DFT results

| Formula | Space group | observed | Functional | Result |
|---|---|---|---|---|
| Ce1 Te3 | Cmcm, #63 | Ce1 Te3 (Ama2): volume = 31.13 Å³/atom (diffraction) | optB88-vdW | average volume per atom 32 Å^3/atom |
| tetragonal ErPO4 | - | formation enthalpy = -1985 kJ/mol (powder, 298 K, oxide-melt drop solution calorimetry) | vdW-DF2 | ΔH_f -3.2 eV/atom |
| tetragonal KN3 | I4/mcm, #140 | formation enthalpy = -0.33 kcal/mol | r2SCANh | ΔH_f -0.2 eV/atom |
| Ce6Si4S17 | P-1 | - | r2SCAN+rVV10 | a-axis length 8.947 angstrom; lattice parameter b 9.994 angstrom; unit-cell parameter c 14.279 angstrom; α 82.12 deg; β 86.93 deg; γ 89.47 deg |